We ran AM05 on trigonal strontium digermanide and found that its lattice constant a is 4.112 Å and its lattice constant c is 5.085 Å. Experiment gives SrGe2 (P-3m1) a = 4.104, c = 5.165 Å (diffraction).

When LaSbS2Br2 (space group P2_1/c, monoclinic) is calculated with DFT (LDA), the lattice constant a is 8.647 Å, the lattice constant b is 9.032 Å, the lattice constant c is 16.558 Å and the cell angle β is 104.65 degrees.

We ran DFT (LDA) on wolframite-type magnesium tungsten oxide (space group P2/c, monoclinic) and found that its static dielectric constant is 13.3. Experimentally, it has a static permittivity of 18 (298 K, eps11 component, 5-500 kHz).

When roquesite (copper indium sulfide) is calculated with r2SCAN+D3, the volume is 20.9 Å³/atom. In experiments on CuInS2 (I-42d), the volume is 21.04 Å³/atom (diffraction).

We ran revPBE on CdI2-type titanium dichloride and found that its calculated band gap is 0.12 eV.

When fergusonite samarium niobate is calculated with DFT-HSE06, the volume is 12.9 Å³/atom.

When rock-salt thulium arsenide is calculated with vdW-DF2, the lattice constant a is 5.880 Å. When it is measured, a = 5.711 Å (diffraction).

We ran r2SCAN0 on rock-salt barium monoxide (space group Fm-3m, cubic) and found that its calculated band gap is 4.23 eV. As measured, it has a band gap of 4.0 eV (rocksalt).

We ran r2SCAN+D3 on dicalcium nitride (space group R-3m, rhombohedral) and found that its elastic constant C33 is 61.7 GPa, its elastic constant C44 is 3.7 GPa and its elastic constant C66 is 39.9 GPa.

When wurtzite CdS (space group P63mc) is calculated with OFR2 (remark: without LO-TO splitting), the highest zone-center phonon is 296 cm-1. In experiments on CdS (F-43m), the highest zone-centre phonon is 246 cm⁻¹ (film, 4.1 nm, 100 K, in situ resonant Raman).

When Eu3Fe5O12 garnet is calculated with DFT-PBEsol, the elastic constant C33 is 212 GPa, the elastic constant C44 is 57.3 GPa and the elastic constant C66 is 57.3 GPa. Experiment gives Eu3Fe5O12 (Ia-3d) a C44 of 76.2 GPa (ultrasonic velocities).

We ran HSE06+D3 on K3B6O10Br (space group R3m, rhombohedral) and found that its volume is 12.8 Å³/atom. Measurements on it find a volume of 13.12 Å³/atom (296 K, diffraction).

We ran r2SCAN+D3 on rock-salt cobalt monoxide (remark: D3 may have made this false) and found that its lattice constant a is 4.253 Å. In the lab, it shows a = 4.27 Å (fcc lattice).

When inverse spinel NFO (space group Imma, orthorhombic) is calculated with B3LYP, the bulk modulus is 187 GPa. In the lab, NiFe2O4 (Fd-3m) shows a bulk modulus of 198.2 GPa.

When layered perovskite distrontium ruthenate is calculated with optB88-vdW, the spin moment of Ru is 0.47 μB.

When CoLaGe3 (space group I4mm, tetragonal) is calculated with RPBE, the spin moment of Co is 0.00 μB.

When AgPdI3O9 (space group P-1, triclinic) is calculated with rev-vdW-DF2, the volume is 15.4 Å³/atom. In experiments on it, the volume is 15.61 Å³/atom (173 K, diffraction).

We ran r2SCAN-L on KSi2P3 (space group C2/c) and found that its calculated band gap is 1.17 eV.

When VMoO5 (space group P4/n) is calculated with MS2 (remark: in its own antiferromagnetic order), the magnetic moment is 0.00 μB/atom.

When AlTa4C3 (space group P6_3/mmc, hexagonal) is calculated with revPBE+D3 (remark: the same as without the splitting, since it is a metal in revPBE+D3), the highest phonon at Γ with LO-TO splitting is 701 cm⁻¹.

We ran HSEsol on fluorite TbO2 (space group Fm-3m) (4f electrons in the valence) (remark: in its own antiferromagnetic order) and found that its magnetic moment is 0.00 μB/atom.

When phenacite-type germanium(IV) nitride is calculated with DFT-r2SCAN, the volume is 12.4 Å³/atom.

We ran PBEsol+U on 6H-B NiBa3Sb2O9 (on the r2SCAN+D3 structure) (remark: on the structure from r²SCAN+D3, of the electrons alone, at long wavelengths) and found that its refractive index is 2.18 and its birefringence is 0.0512.

We ran AM05 on rock-salt niobium mononitride and found that its lattice constant a is 4.373 Å. In experiments on NbN (Fm-3m), a = 4.388 Å (δ, NaCl type, N-deficient, NbN0.88-NbN0.98).